DFT results

Ca2Ni6Cu3Ag (Imm2), under uniaxial strain of +1.5% in the [001] direction
functional: PBEsol
volume: 14.2 Å³ per atom

CsGeSbBr6 (P312)
functional: PBEsol
volume: 40.0 Å³ per atom

MoPd3Te2Se6 (P1)
functional: r2SCAN
volume: 22.3 Å³ per atom

FeNi2Au (R-3m), +1.5% biaxial strain in the (0001) plane
functional: r2SCAN
volume: 13.2 Å³ per atom

GeSn6C (R3m), pressurized to 4 GPa
functional: PBEsol
volume: 26.8 Å³ per atom

ScMnPd2 (P4/mmm)
functional: PBEsol
volume: 15.4 Å³ per atom

TaP (I41md), +1.5% (100) biaxial strain
functional: vdW-DF-cx
volume: 15.9 Å³ per atom

CdZn3O4 (P-4m2), -0.75% (001) biaxial strain
functional: HSE06
volume: 13.0 Å³ per atom

MgCd2ZnSe4 (P-42m)
functional: GAM
volume: 28.7 Å³ per atom

Sr3Ta2TiO9 (P-3m1)
functional: mBEEF
volume: 12.8 Å³ per atom

K2SiBr6 (I4/m)
functional: PET-OMat-S+D3(BJ) (machine-learned potential)
volume: 29.7 Å³ per atom

SrCaIrPtSn4 (Amm2), -1% biaxial strain in the (001) plane
functional: PET-OMat-S (machine-learned potential)
volume: 24.1 Å³ per atom

Ga2Al2BAs5 (Cm), Cm-type order, 53% pairs of dissimilar atoms
functional: MACE-MPA-0+D3(BJ) (machine-learned potential)
volume: 20.9 Å³ per atom

Mo6Al7 (R-3m), -2% uniaxial strain along [0001]
functional: r2SCAN+D3(BJ)
volume: 14.4 Å³ per atom

TlCuO2 (P63/mmc)
functional: r2SCAN
volume: 15.3 Å³ per atom

TiMnIrGe (F-43m)
functional: vdW-DF3-opt1
volume: 13.2 Å³ per atom

HP-clinoenstatite MgSiO3, -1% (100) biaxial strain
functional: rigid-ion Morse (force field)
volume: 10.9 Å³ per atom
observed: unstrained MgSiO3 (Pbca): volume = 10.39 Å³/atom (diffraction)

BaNiO3 (Pm-3m)
functional: HSE12s
remark: doubtful
volume: 12.5 Å³ per atom
observed: BaNiO3 (P63mc): volume = 13.20 Å³/atom (diffraction)

Zr6TiV3Ag2 (Pmm2)
functional: SevenNet-l3i5 (machine-learned potential)
volume: 19.2 Å³ per atom

HgSnS (P3m1)
functional: LDA
volume: 23.3 Å³ per atom

NCl (P-1)
functional: r2SCAN+rVV10
volume: 22.4 Å³ per atom

B20 MnSi (P213), at 5 GPa
functional: r2SCAN
remark: doubtful
volume: 11.6 Å³ per atom
observed: MnSi (P213) at ambient pressure: volume = 11.82 Å³/atom (diffraction)

Mo3VSe3Te5 (P3m1)
functional: r2SCAN+rVV10
volume: 23.8 Å³ per atom

CoSn4 (P4/nbm), -0.5% (001) biaxial strain
functional: PBEsol
volume: 21.5 Å³ per atom